Calculated properties

Formula, Symmetry, Case, Functional, Remark, Result, measured
GeBi2Te4, -, "ultrathin sheet, +3% biaxial strain in its plane", GGA-PBE, doubtful: the gap is so narrow that the bands may be crossed or inverted, computed energy gap 0.0 eV, -
InAlSb2, R3m, -3% uniaxial strain along [0001], PBE0@PBE, -, computed energy gap 1.4 eV, -
Sr2LaNbO6, I4/m, -, GGA-PBEsol, -, ΔHf -3.1 eV/atom, -
L21 YAu2In, -, -, vdW-DF-C09, -, volume 21 A^3/atom, volume = 20.58 Å³/atom (diffraction)
Ga4As3Bi, Pmm2, -, GGA-PBEsol, doubtful, "near-Fermi-level density of states (DOS, window half-width ≈ 0.2 eV) 0.021 states/eV per atom", -
Cr3Ge, Pm-3n, -, WC, doubtful: it includes the strain energy of another functional's geometry, energy per atom referenced to the Pm-3m structure -281.2 meV per atom, -
TaWMo6, Pm, -, TPSS, -, "near-Fermi-level density of states (DOS, window half-width ≈ 0.2 eV) 0.541 states/eV per atom", -
Cr2Tl, I4/mmm, -, optB88-vdW, -, "near-Fermi-level density of states (DOS, window half-width ≈ 0.2 eV) 0.900 states/eV per atom; ⟨vF⟩ 3.059 10⁵ m/s", -
Ge5Si7, P3m1, -, PBE+D2, -, harmonic average of the effective mass of holes over crystal directions 0.177 m0, -
Si3C2Ge, Imm2, "+1.6% uniaxial strain along [100], other dimensions held", revPBE, -, "near-Fermi-level density of states (DOS, window half-width ≈ 0.2 eV) 0.128 states/eV per atom", -
magnesium titanium trioxide (MgTiO3), P4mm, on the lattice of MgHfO3, LDA, without LO-TO splitting, ω_max(Γ) 808 cm^-1, "unstrained MgTiO3 (R-3): highest zone-centre phonon = 714 cm⁻¹ (powder, 293 K, Raman spectroscopy)"
In2Ga2Se3Te, P3m1, -, PET-OMat-S+D3(BJ) (machine-learned potential), -, volume 28 A^3/atom, -
MgFeAs, Pnma, -, GGA-PBE, -, volume 15 A^3/atom, -
TeP2, P63/mmc, -, GGA-PBE, -, volume 26 A^3/atom, -
Ag3Cu3Sn2, Pmm2, -0.75% biaxial strain in the (100) plane, LDA, -, "near-Fermi-level density of states (DOS, window half-width ≈ 0.2 eV) 0.247 states/eV per atom; mean in-plane stress σ∥ (positive = tensile) -1.101 GPa", -
Si7C6Ge, R3m, at 8 GPa, rev-vdW-DF2, doubtful: the cell's symmetry or starting geometry may have kept it from a lower structure, unit-cell parameter a 3.059 Å; c-axis length 57.22 Å; mass density 3.667 g cm⁻³; average nearest-neighbor distance 1.908 Å; distance from germanium to the closest atom in its first coordination shell 2.398 Å; longest Ge bond length in the first coordination shell 2.398 Å, -
gallium monoarsenide (GaAs), -, -0.75% biaxial strain in the (110) plane, MACE-MPA-0 (machine-learned potential), without LO-TO splitting, ω_max(Γ) 252 cm^-1, unstrained GaAs (F-43m): highest zone-centre phonon = 269 cm⁻¹ (far-infrared ellipsometry)
t-hafnium(IV) oxide, -, at 8 GPa, LDA, -, electron band mass 0.81 m0, -
GeSn2N4, I-42d, -, GGA-PBE, -, bulk modulus B 85 GPa, -
Ba3Zr2O7, I4/mmm, -, HSE03, -, computed energy gap 4.4 eV, -
tungsten monophosphide (WP), P-6m2, -, PET-OMat-S (machine-learned potential), -, softest optical mode frequency at q = 0 (negative if unstable) 357.1 cm^-1, -
chalcopyrite CGSe, -, -, HSE06, -, computed minimum direct band gap 1.117 eV, "band gap = 1.68 eV (chalcopyrite, 300 K)"
spinel nickel thioindate, -, -, AM05, -, total magnetic moment per atom 0.2 μB/atom, -
GeSc2Se2Te2, I-4m2, +2% biaxial strain in the (001) plane, r²SCAN, -, εzz (z normal to the (001) plane) -0.589 %, -
HfWO5, Pmm2, -, GGA-PBEsol, -, computed minimum direct band gap 0.210 eV, -
L12 ZrRh3, Pm-3m, -, SevenNet-0 (machine-learned potential), -, volume 16 A^3/atom, volume = 15.14 Å³/atom (diffraction)
Sn3GeSi2N8, Pm, -1.5% uniaxial strain along [010], GGA-PBE, -, unit-cell parameter a 8.336 Å; lattice parameter b 3.156 Å; c-axis length 8.370 Å; mass density 5.173 g cm⁻³; average nearest-neighbor distance 1.851 Å; distance from nitrogen to the closest atom in its first coordination shell 1.733 Å, -
WMoS2Se2, P-6m2, -2% uniaxial strain along [1-100], PET-OMat-S+D3(BJ) (machine-learned potential), -, softest optical mode frequency at q = 0 (negative if unstable) 23.84 cm^-1, -
TiMo2TaS8, Pmm2, -, r²SCAN, doubtful: it includes the strain energy of another functional's geometry, ΔHf -1.1 eV/atom, -
InGa2AlSb4, R3m, -, PET-OMAD-S (machine-learned potential), -, volume 30 A^3/atom, -
L12 Ni3Pt, Pm-3m, -, GGA-PBEsol, -, total magnetic moment per atom 0.6 μB/atom, "saturation moment per atom = 0.415 μB (Cu3Au type, 0 K, ordered state)"
In5AlP6, Pm, +1% biaxial strain in the (001) plane, GGA-PBE, -, harmonic average of the effective mass of holes over crystal directions 0.150 m0; strain-induced change in total energy 2.098 meV per atom; mean in-plane stress σ∥ (positive = tensile) 1.319 GPa, -